Computed values

Task: estimate the anisotropic Eliashberg theory in r²SCAN result for Rh5B2 (space group C2/c).
Answer: anisotropic Eliashberg Tc (r2SCAN) 2.9 K

Q: What does DFT (r2SCAN) give for Nd2Zn6Ge3 (space group P-62m) (wavelength: 918, thickness: 10)?
A: The colour coordinate b* is 0.0, the C* is 2, the planar-surface αs is 43 %, the luminous transmittance in daylight (10 nm film) is 10 %, the width of the spectral range with hyperbolic behavior is 0.00 eV and the absolute reflectance anisotropy between polarizations at 918 nm is 1 points.

Q: What does DFT (r2SCAN) give for monoclinic Ca1 Nb2 O6 (space group No. 14)?
A: The aa component of the lattice thermal conductivity tensor at 300 K (BTE with r2SCAN force constants) is 6.09 W/(m K), the b-axis lattice thermal conductivity at 300 K from the Boltzmann transport equation with r2SCAN is 3.40 W/(m K), the c-axis lattice thermal conductivity at 300 K from the Boltzmann transport equation with r2SCAN is 3.59 W/(m K), the phonon mean free path at 50% cumulative lattice thermal conductivity at 300 K (BTE, r2SCAN) is 15.4 nm, the isotropic average of the lattice thermal conductivity tensor at 300 K without isotopic disorder (phonon Boltzmann equation, r2SCAN meta-GGA) is 4.37 W/(m K) and the four-phonon scattering rate of heat-carrying phonons normalized to their total rate at 300 K (Boltzmann equation, r2SCAN functional) is 5.1 %.

Q: What does hybrid DFT (HSE06) give for wolframite-type InTaO4?
A: The calculated smallest direct band-gap energy Eg,dir is 5.50 eV.

Task: estimate the hybrid DFT (HSE06) result for triclinic K4 Mn1 O4 (space group No. 2).
Answer: calculated E_gap 2.60 eV

Q: What does hybrid DFT (HSE06) give for ErPO4 (space group I41/amd) (remark: 4f levels left out)?
A: The calculated smallest direct band-gap energy Eg,dir is 8.09 eV.

Q: What does HSE06 with independent particles, at long wavelengths give for rhombohedral F6 Ga1 Mo1 (space group No. 148)?
A: The static-limit birefringence Δn(0) at the HSE06 independent-particle level is 0.004 and the HSE06 independent-particle refractive index in the long-wavelength limit is 1.52.

Task: estimate the r²SCAN+rVV10 result for the (015) orthorhombic Bi4 In4 K3 surface (space group No. 71).
Answer: surface energy per unit area 0.44 J/m²

Task: estimate the r²SCANh result for tetragonal Mg3 N4 Si1 Sr1 (space group No. 88).
Answer: V/N 12.4 Å³ per atom
Experimentally, it has a volume of 12.40 Å³/atom (293 K, diffraction).

Task: estimate the r²SCAN+rVV10 result for the (10-1) surface of AgGe3Te4 (space group Pm).
Answer: surface energy per unit area 0.37 J/m²

Task: estimate the r²SCAN+rVV10 result for monoclinic Bi7 Cs3 Se12 (space group No. 8).
Answer: ρ_calc 6.43 g/cm3, E_hull (compound itself excluded from the hull) 3 meV/atom and energy of cohesion 3.12 eV/atom

Task: estimate the DFT (r2SCAN) result for La2OSeF2 (space group R-3m).
Answer: ρ_calc 6.14 g/cm3, E_hull (compound itself excluded from the hull) 16 meV/atom and energy of cohesion 6.25 eV/atom

Q: What does DFT (r2SCAN) give for orthorhombic Mg1 S3 Sc2 (space group No. 71)?
A: The modulus of rigidity (G) is 59 GPa and the E-modulus is 147 GPa.

Q: What does AMSET without the carriers' screening of phonons (r²SCAN's bands fitted to HSE06's, with spin-orbit coupling) give for spinel ZnIn2O4?
A: The electron mobility at 600 K (AMSET) is 52 cm² V⁻¹ s⁻¹, the peak n-type thermoelectric power factor S²σ at 600 K from AMSET is 2.3 μW/(cm K²), the S (AMSET, ne = 10¹⁹ cm⁻³, T = 600 K) is -185 μV/K, the ZT at optimal n-type doping (T = 600 K, assumed κL) is 0.12, the second-best-axis μn at 600 K computed with AMSET is 52 cm² V⁻¹ s⁻¹ and the 1/τ_POP (electrons, pure crystal, 600 K) is 132.8 per ps.

Q: What does DFT (r2SCAN) give for the (211) cubic Ba1 Cd1 surface (space group No. 221)?
A: The work function φ is 2.37 eV.

Task: estimate the Boltzmann equation in r²SCAN, with Zn's mass set to 112.4 result for tetragonal As4 Be1 Si2 Zn1 (space group No. 82) (temperature: 300, mass of: Zn, mass: 112.4).
Answer: off-diagonal share of the phonon thermal conductivity at 300 K from r2SCAN Boltzmann transport with one atomic species assigned a different mass 0.21 %, four-phonon scattering fraction for heat-carrying modes at 300 K from the Boltzmann transport equation with r2SCAN and an altered atomic mass for one element 7.1 %, phonon MFP at 50% κL accumulation at 300 K from the r2SCAN BTE with the atomic mass of one element modified 460.7 nm, κph,a (300 K, r2SCAN BTE, modified mass for one atomic species) 27.67 W/(m K), κL along b at 300 K (r2SCAN, phonon BTE, modified mass for one element) 27.67 W/(m K) and lattice thermal conductivity along the c axis at 300 K (BTE, r2SCAN, one element's mass modified) 23.16 W/(m K)